{"formula": "Ti2CS2", "sg": "I4/mmm", "case": "(001) plane strained biaxially by -0.5%", "xc": "LDA (VWN)", "remark": "doubtful", "near-Fermi-level density of states (DOS, window half-width ≈ 0.2 eV) [states/eV per atom]": 0.274}
{"formula": "half-Heusler TiPtSn", "sg": "F-43m", "xc": "CHGNet 0.3.0 (machine-learned potential)", "average volume per atom [Å³/atom]": 20.0, "observed": "volume 19.48 Å³/atom (diffraction)"}
{"formula": "ScLuO3", "sg": "P3m1", "case": "under uniaxial strain of -3% in the [1-100] direction, other dimensions fixed", "xc": "GGA-PBEsol", "σ (uniaxial, tension positive) [GPa]": -9.336}
{"formula": "CrCuSeTe", "sg": "P3m1", "xc": "HSE", "maximum spin magnetic moment on a single atom [Bohr magnetons]": 3.304}
{"formula": "TaSn2S5Se", "sg": "P3m1", "xc": "optB88-vdW", "remark": "doubtful: it includes the strain energy of another functional's geometry", "enthalpy of formation [eV per atom]": -0.61}
{"formula": "Ag2ZnGeS4", "sg": "I-4", "case": "(001) plane strained biaxially by -0.75%", "xc": "LDA", "cell parameter a [Å]": 5.519, "c [Å]": 10.54, "D_calc [g/cc]": 4.986, "average distance from each atom to its closest neighbor [Å]": 2.296, "shortest Ag–neighbor distance in the first coordination shell [Å]": 2.447, "longest Ag bond length in the first coordination shell [Å]": 2.467, "observed": "unstrained Ag2ZnGeS4 (tetragonal): density 4.6799 g/cm³ (calculated from X-ray lattice parameters)"}
{"formula": "SiGe", "sg": "Pmm2", "case": "(001) plane strained biaxially by -1.5%", "xc": "LDA", "longest Ge bond length in the first coordination shell [Å]": 2.415, "(001) out-of-plane strain [%]": 1.205}
{"formula": "Sb3Al3P5As", "sg": "P3m1", "xc": "GGA-PBEsol", "enthalpy of formation [eV per atom]": -0.05}
{"formula": "Ga7Te10", "sg": "R32", "case": "(0001) plane strained biaxially by -2%", "xc": "GGA-PBE", "cell parameter a [Å]": 14.42, "c [Å]": 18.29, "D_calc [g/cc]": 5.337, "average distance from each atom to its closest neighbor [Å]": 2.628, "shortest Te–neighbor distance in the first coordination shell [Å]": 2.590, "longest Te bond length in the first coordination shell [Å]": 2.708, "observed": "unstrained Ga7Te10 (R32): a = 14.323, c = 17.855 Å (diffraction)"}
{"formula": "Mo2SeS3", "case": "freestanding sheet, uniaxial strain of +1.6% parallel to the shortest primitive vector, no Poisson relaxation", "xc": "GGA-PBEsol", "ionisation energy [eV]": 5.81}
{"formula": "NaCl-type CdTe", "xc": "revPBE", "enthalpy of formation [eV per atom]": -0.29, "observed": "CdTe (zincblende, F-43m): formation enthalpy -100.8 kJ/mol (300 K)"}
{"formula": "LiScCoH5", "sg": "P4/nmm", "case": "biaxially strained by +3% in the (001) plane, cell otherwise fixed", "xc": "HSE", "remark": "doubtful: the step to a band edge, which was taken from another method's bands, may not hold here", "computed smallest direct gap [eV]": 1.240}
{"formula": "KLaIrO4", "sg": "I4mm", "xc": "vdW-DF-cx", "near-Fermi-level density of states (DOS, window half-width ≈ 0.2 eV) [states/eV per atom]": 0.531}
{"formula": "RbCa4AsO3", "sg": "P-6m2", "case": "under uniaxial strain of +1.6% in the [0001] direction, other dimensions fixed", "xc": "r²SCAN", "strain energy per atom [meV/atom]": 0.914, "σ (uniaxial, tension positive) [GPa]": 0.777}
{"formula": "PtPdIr2Si4", "sg": "Pm", "xc": "optB86b-vdW", "remark": "doubtful: it includes the strain energy of another functional's geometry", "enthalpy of formation [eV per atom]": -0.67}
{"formula": "Cd3HgSe4", "sg": "P3m1", "xc": "GGA-PBEsol", "average volume per atom [Å³/atom]": 28.5}